Crystal  Symmetry  Case  Functional  Atomic volume [Å³ per atom]  experiment
VMnBa$_{2}$O$_{6}$  Pmm2, #25  (001) biaxial strain, ε = +1.5%  CHGNet 0.3.0 (machine-learned potential)  14  -
WSSe  P-6m2  -  optB88-vdW  20  -
FeMnNb$_{2}$  P4/mmm, #123  -  PBE  14  -
purple plague (Al$_{2}$Au)  Fm$\bar{3}$m, #225  -  PET-OMat-S (machine-learned potential)  18  volume 18.00 Å³/atom (diffraction)
Sn$_{3}$S$_{2}$Se  Immm, #71  -  PBEsol  25  -
NbTaO$_{4}$  Pmmm, #47  at 3 gigapascals  PBEsol  12  -
Cd6S4SeTe  P3m1  -  PET-OMat-S (machine-learned potential)  28  -
ScGaO3  R3c  at 2.5 GPa  PBE  11  -
Zr$_{4}$HfN$_{5}$  R$\bar{3}$m, #166  -  optB88-vdW  12  -
B-Ta$_{2}$O$_{5}$  -  -  PET-MAD-S 1.6 (machine-learned potential)  12  Ta2O5 (Pmmm): volume 12.73 Å³/atom (diffraction)
Ba3SrTa2O9  P-3m1  +0.8% biaxial strain in the (11-20) plane  PET-MAD-S 1.6 (machine-learned potential)  16  unstrained Ba3SrTa2O9 (P63/mmc): volume 16.34 Å³/atom (diffraction)
MnAg$_{3}$As$_{2}$O$_{8}$  C2/c, #15  -  PBE+U  14  -
SnSi$_{4}$  R3m, #160  (0001) biaxial strain, ε = +1.5%  GFN1-xTB (tight binding)  24  -
cubic AlLaO$_{3}$  -  -  PBEsol  11  volume 11.08 Å³/atom (diffraction)
Ti3AlC2  P63/mmc  -  PBE  13  -
SiO$_{2}$  Ima2, #46  -  non-SCC DFTB (tight binding)  17  SiO2 (P3221): volume 12.54 Å³/atom (diffraction)
Co$_{8}$GeSi$_{7}$  R3, #146  -  GFN1-xTB (tight binding)  12  -
GeO$_{2}$  P4$_{1}$2$_{1}$2, #92  at 4 gigapascals  PBEsol  13  GeO2 (P42/mnm) at ambient pressure: volume 9.26 Å³/atom (diffraction)
AlN  Fm$\bar{3}$m, #225  -  BLYP  9  AlN (P63mc): volume 10.43 Å³/atom (diffraction)
RuMnO$_{3}$  R3c, #161  -  PBE  10  -
ZnGdPO  R$\bar{3}$m, #166  uniaxial strain ε = +1% along [1$\bar{1}$00]  MACE-MPA-0 (machine-learned potential)  17  -
ZrN  P6$_{3}$/mmc, #194  uniaxial strain ε = -0.5% along [0001]  PBEsol  12  unstrained ZrN (Fm-3m): volume 11.99 Å³/atom (diffraction)
Sn$_{3}$As$_{4}$  P6$_{3}$/m, #176  -  PBE  34  -
FeCaOS  Cmc2$_{1}$, #36  -  PBE  17  FeCaOS (P63mc): volume 17.29 Å³/atom (293 K, diffraction)